DFT results

compound & symmetry & case & theory & remark & result & experimental value \\
\hline
SnCSi$_6$ & P$\bar{4}$2m, #111 & biaxially strained by -1% in the (001) plane & GFN1-xTB (tight binding) & - & E$_{strain}$ 1.632 meV per atom; direction-averaged in-plane stress σ$_{ip}$ (positive for tension) -1.322 GPa & - \\
Fe$_2$OSe & Cmmm, #65 & - & GGA-PBEsol & - & distance from iron to the furthest atom in its first coordination sphere 1.920 Å & - \\
CuO & P6$_3$mc, #186 & - & rev-vdW-DF2 & - & mass density 5.830 g cm⁻³; ⟨d$_{NN}$⟩ 1.916 Å; lattice constant a 3.118 Å; c lattice constant 5.383 Å; minimum distance from Cu to any other atom 1.916 Å & CuO (tenorite, C2/c): density = 6.4 g/cm³ \\
CoIrAl5 & Cm & - & MACE-MPA-0 (machine-learned potential) & - & mean atomic volume 14.2 Å³ per atom & - \\
MoHfN$_2$ & P$\bar{6}$, #174 & - & r²SCAN & - & mean atomic volume 11.5 Å³ per atom & - \\
CoNi2Ti2As4 & Cmce & - & GGA-PBE & - & formation energy from the elements -0.40 eV per atom & - \\
TiSe$_2$ & P$\bar{3}$m1, #164 & constrained to the HfSe$_2$ lattice & optB88-vdW & - & C33 11.79 GPa; C44 7.26 GPa; Hill-averaged Poisson ratio 0.136 & unstrained TiSe2 (P-3m1): C44 = 14.3 GPa; unstrained TiSe2 (trigonal, P-3m1): C33 = 39 GPa (single crystal, inelastic neutron scattering) \\
In$_3$LiAs$_2$Se$_2$ & P$\bar{4}$m2, #115 & - & GGA-PBEsol & - & lowest zone-center optical phonon frequency (negative if imaginary) 43.22 1/cm & - \\
TlSbPBr & R3m, #160 & - & GGA-PBEsol & - & mean atomic volume 27.5 Å³ per atom & - \\
WSnO$_5$ & Pmn2$_1$, #31 & - & GGA-PBEsol & doubtful & hole effective mass m$_h$* harmonically averaged over directions 2.161 m0 & - \\
CrCa$_2$O$_4$ & I4/mmm, #139 & biaxially strained by +1.5% in the (001) plane & GGA-PBEsol & - & computed E$_g$ 0.00 eV & - \\
ZrSn3S8 & R-3m & +1.6% uniaxial strain along [0001], other dimensions held & PET-OMat-S (machine-learned potential) & - & lowest zone-center optical phonon frequency (negative if imaginary) 28.87 1/cm & - \\
Ga2SeS & P63mc & - & mBJ & - & computed E$_g$ 2.03 eV & - \\
Cu3Au-type InPt$_3$ & - & - & PET-MAD-S 1.6 (machine-learned potential) & - & G$_H$ 63.84 GPa; E$_{VRH}$ 171.1 GPa; C11 241.4 GPa; C12 147.0 GPa; C44 78.15 GPa; Hill-averaged Poisson ratio 0.340 & - \\
PdPtGe2 & P4mm & started as P4mm & r²SCAN & doubtful: it includes the strain energy of another functional's geometry & formation energy from the elements -0.37 eV per atom & - \\
ZnHgSe2 & P-4m2 & - & LDA & - & bulk modulus B 64 GPa & - \\
HfW2N3 & P-3m1 & - & GGA-PBE & - & mean atomic volume 10.7 Å³ per atom & - \\
ilmenite-type ZnTiO3 & R-3 & - & HSEsol & - & computed E$_g$ 4.62 eV & band gap = 3.06 eV \\
ZnCd$_4$O$_5$ & I4/m, #87 & - & MACE-MPA-0 (machine-learned potential) & - & formation energy from the elements -1.19 eV per atom & - \\
Al2AsBi & P-4m2 & - & r²SCAN & - & computed lowest direct bandgap 0.560 eV & - \\
HMnO$_2$ & Cmcm, #63 & - & r²SCAN & - & mean density of states in a window of roughly ±0.2 eV centred on E$_F$ 0.308 states/eV per atom; spin polarisation of the electronic states near the Fermi level 100 %; largest on-site spin moment 3.848 μB & - \\
ScLaO$_3$ & P3m1, #156 & - & GGA-PBE & - & hole effective mass m$_h$* harmonically averaged over directions 2.056 m0 & - \\
Cu$_3$CdO$_4$ & Pm, #6 & biaxially strained by +1.2% in the (001) plane & r²SCAN & doubtful: it includes the strain energy of another functional's geometry & E$_{strain}$ 0.328 meV per atom & - \\
CoCd$_3$S$_4$ & Amm2, #38 & - & PET-OMat-S (machine-learned potential) & - & formation energy from the elements -0.47 eV per atom & - \\
MgReSbBi & I4/mmm & at 2 GPa & PET-OMAD-S (machine-learned potential) & - & mean atomic volume 21.3 Å³ per atom & - \\
Mg$_3$PAs & Pmm2, #25 & biaxially strained by -3% in the (010) plane & GGA-PBEsol & doubtful & static k value 12.6 & - \\
WZrO$_5$ & Pmn2$_1$, #31 & (010)-plane biaxial strain: +3.6%, cell clamped out of plane & vdW-DF-cx & - & average electron effective mass 0.64 m0 & - \\
RuTa$_4$S$_8$ & P$\bar{3}$m1, #164 & biaxially strained by +3% in the (0001) plane & LDA+SOC & - & mean density of states in a window of roughly ±0.4 eV centred on E$_F$ 0.484 states/eV per atom & - \\
CuSe$_2$O$_5$ & C2/c, #15 & (010)-plane biaxial strain: +1.5%, cell clamped out of plane & r2SCAN+D3(BJ) & not the ground state & direction-averaged in-plane stress σ$_{ip}$ (positive for tension) 0.865 GPa & - \\
Fe$_4$GeSi$_3$ & R3, #146 & - & GGA-PBEsol & - & formation energy from the elements -0.51 eV per atom & - \\
In$_4$SeS$_3$ & Pm, #6 & - & PET-OMAD-S+D3(BJ) (machine-learned potential) & - & bulk modulus B 48 GPa & - \\
Sb$_2$Te$_3$ & R$\bar{3}$m, #166 & - & PBE+D3(BJ) & - & lattice constant a 4.273 Å; c lattice constant 29.89 Å; mass density 6.601 g cm⁻³; ⟨d$_{NN}$⟩ 3.033 Å & a = 4.252 Å (trigonal), density = 6.49 g/cm³ \\